Computed values

[r2SCAN] WMoN2 [Pmm2], -2% uniaxial strain along [100]: volume = 10 A^3/atom
[PBE] rutile TiO2, at a pressure of 7.5 GPa: cell length a = 4.583 angstrom, c lattice constant = 2.949 angstrom, density ρ = 4.282 g/cm³, mean distance to the closest neighbouring atom = 1.947 angstrom, minimum distance from O to its nearest neighbors = 1.947 angstrom, largest O–ligand distance in the first coordination shell = 1.969 angstrom [measured: TiO2 (rutile, P42/mnm) at ambient pressure: a = 4.584, c = 2.953 Å, density = 4.25 g/cm³ (from X-ray cell)]
[GFN1-xTB (tight binding)] AlInPAs [R3m]: volume = 24 A^3/atom
[LDA] bct Sn [I4/mmm], (110) in-plane biaxial strain of -2.4%: calculated electronic band gap = 0.0 eV [measured: unstrained Sn (α): band gap = 0.0 eV (300 K, direct)]
[PBEsol] rubidium thallium magnesium fluoride RbTlMg2F6 [P4/mmm]: ΔHf = -3.1 eV/atom
[PBE] α-LiAlO2 [R-3m], at a pressure of 12 GPa: dilatation ΔV/V = -7.211 %
[PBEsol] potassium lead cadmium chloride K2PbCdCl6 [P4/mmm]: wavenumber of the lowest-lying optical phonon at the Brillouin zone centre (negative if imaginary) = -62.96 cm⁻¹
[PBE+D3(BJ)] CdSnO2 [P21/m], on the lattice of MgSnO2: calculated electronic band gap = 0.3 eV
[HSE06] MoSeTe, two-dimensional structure (remark: doubtful: the step to a band edge, which was taken from another method's bands, may not hold here): calculated electronic band gap = 0.4 eV
[PBE+D3(BJ)] Sn4S3Se2Te3 [Pm]: ΔHf = -0.3 eV/atom
[PET-MAD-S 1.6 (machine-learned potential)] tantalum molybdenum selenide TaMoSe4, two-dimensional structure, in-plane uniaxial ε = -3%, ⊥ shortest lattice translation: ΔE vs. the undeformed cell = 7.741 meV/atom, 2D uniaxial stress σ (positive in tension) = -2.443 N/m
[MACE-MPA-0 (machine-learned potential)] RhBi2 [P21/c]: volume = 25 A^3/atom [measured: volume = 24.14 Å³/atom (diffraction)]
[PBE+D3(BJ)] tantalum rhenium selenide TaReSe4 [P-6m2]: density ρ = 9.289 g/cm³, mean distance to the closest neighbouring atom = 2.553 angstrom, cell length a = 3.389 angstrom, c lattice constant = 12.27 angstrom, mean distance d_avg of the 6 nearest atoms from the Ta site = 2.586 angstrom
[PBEsol] hafnium zirconium niobium oxide HfZrNb2O8 [Pm], +1.5% uniaxial deformation along [001], cell otherwise fixed: ΔE vs. the undeformed cell = 1.678 meV/atom, uniaxial stress (tension positive) = 3.789 GPa
[rSCAN] Cu [Fm-3m]: average DOS within approximately ±0.2 eV of the Fermi level = 0.290 states/eV per atom, average vF = 11.44 10⁵ m/s
[r2SCAN] lanthanum scandium iron oxide LaSc2FeO6 [R3] (remark: doubtful: it includes the strain energy of another functional's geometry): ΔHf = -3.2 eV/atom
[PBEsol] RhCo intermetallic [R-3m], at a pressure of 8 GPa: cell length a = 2.587 angstrom, c lattice constant = 12.36 angstrom, density ρ = 11.26 g/cm³, mean distance to the closest neighbouring atom = 2.544 angstrom, minimum distance from Rh to its nearest neighbors = 2.544 angstrom, largest Rh–ligand distance in the first coordination shell = 2.587 angstrom
[PBE] iron carbide Fe2C [Pnnm], magnetic moments reversed on every other (100) plane: average DOS within approximately ±0.2 eV of the Fermi level = 1.155 states/eV per atom, largest on-site spin moment = 1.287 μB
[PBEsol] KH2PO3S [Cm], +1% biaxial strain in the (010) plane: CBM effective mass = 0.45 m₀
[PBEsol] vanadium silicide VSi2 [Fddd]: average DOS within approximately ±0.2 eV of the Fermi level = 0.498 states/eV per atom
[PBE+D3(BJ)] W4Se7Te [P3m1]: hole effective mass (harmonic mean over directions) = 1.180 m₀
[MS2] MnFe3 intermetallic [P2/m], sheared by +3.38% between the [001] and [010] axes: magnetic moment per atom = 1.8 μ_B/atom
[PBEsol] Fe2Co4InAl [R-3m], +3.6% biaxial strain in the (0001) plane: εzz (z normal to the (0001) plane) = -2.080 %
[LDA] 2H β-GaSe: volume = 24 A^3/atom [measured: volume = 24.24 Å³/atom (diffraction)]
[MACE-MPA-0 (machine-learned potential)] GeSc2S2Te2 [I-4m2]: volume = 25 A^3/atom
[PBE] Cu3In3N2Bi2 [P4mm]: average DOS within approximately ±0.2 eV of the Fermi level = 0.448 states/eV per atom
[PBE] Mn3Co3N8 [R-3m]: magnetic moment per atom = 0.3 μ_B/atom
[SevenNet-0 (machine-learned potential)] PtPb4 intermetallic [P4/nbm]: volume = 29 A^3/atom [measured: volume = 26.55 Å³/atom (diffraction)]
[PBEsol] Zr3TiO8 [P-4m2], at 2.5 GPa: cell length a = 3.520 angstrom, c lattice constant = 10.24 angstrom, density ρ = 5.881 g/cm³, mean distance to the closest neighbouring atom = 2.025 angstrom, minimum distance from Ti to its nearest neighbors = 1.980 angstrom, largest Ti–ligand distance in the first coordination shell = 1.980 angstrom
[MACE-MPA-0 (machine-learned potential)] ordered Mg0.75Hg0.25O [Cmmm] (remark: without LO-TO splitting): highest-frequency Γ mode without LO–TO splitting = 556 cm⁻¹
[PBEsol] aluminum iron oxide AlFe3O6 [R3]: largest on-site spin moment = 3.486 μB
[PBEsol] cesium lanthanum chloride CsLaCl4 [R-3m], with the lattice vectors of CsLuCl4: B0 = 39 GPa